In experiments on unstrained As (Cmce), the volume is 22.13 Å³/atom (diffraction). At the DFT (LDA) level, orthorhombic As (-1.5% [001] uniaxial strain) shows a volume of 21.0 Å3/atom.

According to revPBE+D3, Ge1 O12 Si4 Sn1 [C2] (-1% (001) biaxial strain) has a calculated VBM–CBM gap of 3.73 eV.

According to DFT (r2SCAN), Hf1 Ru2 Si2 Sr1 [P4mm] has a density of electronic states g(E) within roughly 0.2 eV on either side of the Fermi level of 0.618 states/eV per atom.

At the DFT (r2SCAN) level, In2 Ti1 [I4/mmm] (remark: doubtful) shows a density of electronic states g(E) within roughly 0.2 eV on either side of the Fermi level of 0.410 states/eV per atom.

According to DFT-PBEsol, Ni2Si [P-62m] (on the lattice of Pt2Si) has a ⟨dNN⟩ of 2.445 angstrom and an average Ni-site bond length (first coordination sphere) of 2.674 angstrom.

According to DFT-PBE, Ag1 La1 [Pm-3m] (in the unit cell of LaHg) has a density of electronic states g(E) within roughly 0.2 eV on either side of the Fermi level of 1.107 states/eV per atom and a Fermi velocity averaged over the Fermi surface of 4.246 10⁵ m/s.

According to DFT-PBEsol, ordered W0.5Mo0.5N [Pmm2] has a volume of 10.0 Å3/atom.

Experiment gives Hg1 S1 (F-43m) a volume of 25.05 Å³/atom (diffraction). At the DFT-PBE level, Hg1 S1 [P63mc] shows a volume of 27.1 Å3/atom.

According to MACE-MPA-0+D3(BJ) (machine-learned potential), Li2 Mg1 O7 Ta2 [I4/mmm] has a volume of 11.8 Å3/atom.

When CdS (P63mc) is measured, the electron mass is 0.21 m_e (hexagonal). According to rVV10, wurtzite CdS [P63mc] has an effective mass of electrons of 0.10 m₀.

According to PET-OMAD-S (machine-learned potential), TaNbN2 [P-6] has an incompressibility of 286 GPa.

At the MACE-MPA-0 (machine-learned potential) level, Al2 La1 O6 Ti1 [I-42m] shows a lowest zone-center optical phonon frequency (negative if imaginary) of -238.4 1/cm.

As measured, unstrained W0.5Mo0.5S2 (alloy, P63/mmc) has a band gap of 1.4 eV (photoluminescence at ambient conditions). According to DFT (LDA), ordered W0.5Mo0.5S2 [P-6m2] (+3.6% [0001] uniaxial strain) has a calculated VBM–CBM gap of 0.94 eV.

When unstrained CaMoO4 (tetragonal scheelite, I41/a) is measured, the band gap is 4.5 eV (single crystal, optical absorption). At the HSE06@PBE level, scheelite-type CaMoO4 [I41/a] (-1.5% biaxial strain in the (001) plane) shows a calculated lowest direct band-gap energy E_dir of 5.270 eV.

According to DFT (LDA), Ag1 Cl2 Na1 [P-3m1] (-2.25% biaxial strain in (0001), no Poisson relaxation) has a direction-averaged hole mass mh (harmonic mean) of 1.173 m₀, an E_strain of 6.167 meV/atom and a mean biaxial stress (tension positive) of -2.388 GPa.

According to r²SCAN+rVV10, a 2D form of Se1 Te1 W1 (both in-plane lattice constants changed by +0.5%) has a calculated VBM–CBM gap of 1.56 eV.

In the lab, GaAlO3 (alloy, R-3c) shows a band gap of 6.45 eV (film, XPS energy-loss onset). According to hybrid DFT (HSE06), GaAlO3 [R3c] (-1% uniaxial strain along [1-100]) has a calculated lowest direct band-gap energy E_dir of 5.898 eV.

At the SevenNet-0 (machine-learned potential) level, In3 Na5 O4 [C2/m] shows a volume of 18.6 Å3/atom.

As measured, Ge3N4 (Fd-3m) has a highest zone-centre phonon of 854 cm⁻¹ (polycrystal, Raman). At the DFT-PBEsol level, phenacite-type Ge3N4 (remark: without LO-TO splitting) shows a maximum zone-center phonon frequency (no LO-TO splitting) of 890 1/cm.

At the PET-OMat-S (machine-learned potential) level, Hf1 O8 V3 [Immm] (remark: without LO-TO splitting) shows a maximum zone-center phonon frequency (no LO-TO splitting) of 786 1/cm.

At the DFT-PBEsol level, Ag2 Co7 Sn3 [P3m1] shows a density of electronic states g(E) within roughly 0.4 eV on either side of the Fermi level of 1.157 states/eV per atom, a near-EF spin polarization of -59.66 % and a largest local magnetic moment (spin contribution) of 1.615 μB.

At the DFT (LDA) level, C1 Hf1 N1 Ta1 [R3m] shows a density of electronic states g(E) within roughly 0.2 eV on either side of the Fermi level of 0.286 states/eV per atom and a Fermi velocity averaged over the Fermi surface of 7.974 10⁵ m/s.

According to DFT-PBEsol, pyrophanite (MnTiO3) [R-3] has a calculated VBM–CBM gap of 1.11 eV.

At the rSCAN level, Pb2SSe [R-3m] (remark: doubtful: it includes the strain energy of another functional's geometry) shows an E_form of -0.67 eV per atom.